First-principles data

When AuPtCu7 in Imm2, No. 44 is calculated with PET-MAD-S 1.6 (machine-learned potential), the V/N is 12.7 Å³ per atom. We ran PET-OMat-S+D3(BJ) (machine-learned potential) on cadmium sulfide in P3m1, No. 156 and found that its V/N is 25.2 Å³ per atom. Experimentally, CdS (F-43m) has a volume of 24.81 Å³/atom (diffraction). We ran DFT (PBEsol) on PtCo6Ir in P-6m2, No. 187 and found that its a-axis lattice constant is 5.104 Å, its unit-cell parameter c is 4.075 Å, its theoretical density is 13.38 g/cm3 and its mean distance to the closest neighbouring atom is 2.478 Å. When POCl3 in Pmn21 (at 1.5 GPa) is calculated with rev-vdW-DF2, the optical transition energy (median) is 9.492 eV. When triiron silicide in Fm-3m, No. 225 (spins alternating (110) planes) is calculated with r2SCAN meta-GGA, the electronic DOS in a window of about ±0.4 eV centered on the Fermi energy is 0.740 states/eV per atom and the highest spin moment of any atom is 2.787 Bohr magnetons. Experimentally, Fe3Si (Fm-3m) has an ordered moment of 1.2 μB (for Fe). When Lu2AsTe in P-3m1, No. 164 is calculated with r2SCAN+SOC, the electronic DOS in a window of about ±0.4 eV centered on the Fermi energy is 0.363 states/eV per atom. We ran GLLB-SC on beta-tridymite SiO2 in P63/mmc (+2.4% shear strain between [1-100] and [0001]) and found that its electron effective mass m* is 0.62 m_0. When SiO2 (amorphous) is measured, the electron mass is 0.5 m_e (film, tunnelling effective mass, thermally grown thin oxide, Fowler-Nordheim tunnelling). We ran DFT-LDA on FeCo2PtN in P4/mmm (at 9 GPa) and found that its electronic DOS in a window of about ±0.2 eV centered on the Fermi energy is 0.979 states/eV per atom, its spin polarization around the Fermi energy is -42.45 % and its highest spin moment of any atom is 2.371 Bohr magnetons. When Bi2Te3-type indium(III) telluride (+2.25% uniaxial strain along [11-20]) is calculated with r2SCAN+rVV10, the electronic DOS in a window of about ±0.2 eV centered on the Fermi energy is 0.229 states/eV per atom. We ran Stillinger-Weber (force field) on Zn2Cd5Se7 in R3m, No. 160 (+1.5% biaxial strain in the (0001) plane, other dimensions held) and found that its strain energy E_s is 5.169 meV/atom and its mean in-plane stress σ_∥ (positive = tensile) is 2.063 GPa. We ran DFT (PBEsol) on Sn4InCa in Immm, No. 71 and found that its V/N is 26.9 Å³ per atom. When NiPbBr6 in R-3 is calculated with optB88-vdW, the V/N is 28.8 Å³ per atom. We ran PBEsol+DMFT on L12 Co3Ti (+1.5% biaxial strain in the (110) plane) and found that its largest lasting magnetic moment of any d shell in the paramagnetic regime is 0.373 Bohr magnetons, its largest instantaneous d-shell magnetic moment is 1.615 Bohr magnetons and its m*/m_band is 1.670. We ran DFT (PBEsol) on Ag2GeSSe2 in Cmc21 (-1.2% biaxial strain in the (001) plane) and found that its electronic DOS in a window of about ±0.4 eV centered on the Fermi energy is 0.100 states/eV per atom, its strain energy E_s is 1.909 meV/atom and its mean in-plane stress σ_∥ (positive = tensile) is -1.027 GPa. We ran AM05 on beta-cobalt and found that its computed band gap is 0.00 eV. When Co (Fm-3m) is measured, the band gap is 0 eV (A1, metallic, no gap). When SnCdAg2Te4 in I-42m, No. 121 (-1% uniaxial strain along [001]) is calculated with DFT (PBEsol), the computed band gap is 0.00 eV.